Computed values

Mo1 Re1 S2 Te2 in #187 by PBE+D3(BJ) → E_f -0.31 eV atom⁻¹
CaF2-type NiSi2, at 1.5 GPa by GFN1-xTB (tight binding) → mean atomic volume 14.7 A^3/atom [experiment: NiSi2 (Fm-3m) at ambient pressure: volume = 13.17 Å³/atom (diffraction)]